First-principles data

tetragonal CeAg2Ge2 (I4/mmm), on the lattice of CeNi2Ge2; r2SCAN; calculated band gap: 0.00 eV
monoclinic InAl5N6 (Cm); mBJ; mean electron mass: 0.34 electron masses
YPbPSe (P4/mmm), on the lattice of YPbPS; PBE; bulk modulus: 83 GPa
hexagonal PtSn; RPBE; density of states within about 0.2 eV of the Fermi level: 0.402 states/eV per atom; mean Fermi velocity: 9.080 10⁵ m/s
cubic SnSi3C4 (P-43m), -1% uniaxial strain along [111]; PBEsol (remark: without LO-TO splitting); top optical phonon: 788 cm⁻¹
rock-salt NbC (Fm-3m); PBE; energy of formation: -0.61 eV per atom [experiment: formation enthalpy -141 kJ/mol]
willemite-II silicon nitride; r2SCAN; calculated smallest direct gap: 4.825 eV [experiment: Si3N4 (Fd-3m): band gap 5.05 eV]
TaPtSe4 (P2/m); optB86b-vdW; density of states within about 0.2 eV of the Fermi level: 0.555 states/eV per atom
tetragonal Mo5As4 (I4/m); PBEsol; volume: 16.5 Å³ per atom
SeS2 (C2); r2SCAN+D3(BJ); volume: 25.7 Å³ per atom
double perovskite Ba2ScNbO6 (Fm-3m), -1.6% biaxial strain in the (001) plane; PBEsol; lowest optical phonon at the zone centre (negative if imaginary): 37.68 cm⁻¹; mean electronic relative permittivity: 5.256; long-wavelength refractive index (mean over directions): 2.293; birefringence (extraordinary less ordinary index): -0.016
MgZnCr3O8 (P63mc); PBE+U; largest spin moment on one atom: 2.260 μB
Na3Tl3CoO4 (P63mc); r2SCAN; calculated gap between filled and empty bands at the mesh's k-points, which can be wider than the band gap (0 if under 0.1 eV): 0.85 eV
monoclinic CoPdSi2 (P21); PBE; density: 7.310 g/cm³; mean distance to the nearest neighbour: 2.400 Å; lattice constant a: 4.641 Å; lattice constant b: 4.663 Å; lattice constant c: 4.653 Å; β of the conventional cell: 91.86 °
trigonal BaSr2Ti3O9 (P-3m1); rigid-ion Morse (force field); shear modulus (Hill average): 92.46 GPa; Young's modulus (Hill average): 234.0 GPa; elastic constant C11: 313.5 GPa; elastic constant C12: 104.8 GPa; elastic constant C13: 81.66 GPa; elastic constant C33: 334.9 GPa
Ga5AlP5As (Cm), +1% biaxial strain in the (001) plane, other dimensions held; vdW-DF2 (remark: doubtful); mean electron mass: 0.25 electron masses
omega-Nb (P6/mmm); PBEsol; density of states within about 0.2 eV of the Fermi level: 0.923 states/eV per atom; mean Fermi velocity: 4.653 10⁵ m/s
cotunnite-type calcium hydride; HSE06@PBE; calculated smallest direct gap: 5.013 eV
monoclinic zirconia (P21/c); SevenNet-0 (machine-learned potential); energy relative to the fluorite structure: -66.20 meV/atom
diamond-cubic germanium (Fd-3m); RPBE; volume: 24.6 Å³ per atom [experiment: volume 22.64 Å³/atom (298 K, diffraction)]
Ag6STeCl2 (C2); PBE; mean distance from the Cl site to its 4 nearest neighbours: 2.770 Å
orthorhombic zinc metasilicate (Pmn21); SevenNet-l3i5 (machine-learned potential) (remark: without LO-TO splitting); top optical phonon: 1186 cm⁻¹
SnMgO2, sheet; r2SCAN; calculated smallest direct gap: 3.458 eV
tetragonal BeTeO4 (I-4); MACE-MPA-0 (machine-learned potential); volume: 14.8 Å³ per atom